First-principles data

With PBE+U, we obtain for FeZn2F6 (#136) an a-axis length of 4.794 Å and a c-axis length of 9.710 Å. As measured, Y2O3 (Ia-3) at ambient pressure has a volume of 15.07 Å³/atom (298 K, diffraction). Calculations on Y2O3 (#167) (external pressure of 2 GPa) with SevenNet-0 (machine-learned potential) yield a volume per atom of 14.7 Å3/atom. In experiments on SiC (P63mc), the volume is 10.34 Å³/atom (diffraction). Calculations on 2H-SiC with Tersoff (force field) yield a volume per atom of 10.4 Å3/atom. With DFT (PBE), we obtain for In2GaSb3 (#156) (-3% uniaxial deformation along [0001], cell otherwise fixed) a theoretical energy band gap of 0.00 eV. Calculations on a 2D sheet of CdF2 (uniaxial ε = +1.6% along the shortest lattice translation) with DFT (r2SCAN) yield an ionization energy of 9.10 eV. Calculations on BaB6 (#221) (-1.2% biaxial strain parallel to (110)) with PET-OMAD-S+D3(BJ) (machine-learned potential) (remark: without LO-TO splitting) yield a highest-frequency Γ mode without LO–TO splitting of 1155 1/cm. With DFT (PBEsol), we obtain for HfAgGe (#189) (external pressure of 2 GPa) an a-axis length of 6.732 Å, a c-axis length of 3.956 Å, a calculated density of 11.52 g/cm3, an avg. NN distance r_NN of 2.640 Å and an average of the 12 shortest interatomic distances from the Ag site of 2.895 Å. Calculations on KLaTi2O6 (#121) with hybrid DFT (HSE06) yield a theoretical lowest direct bandgap of 3.405 eV.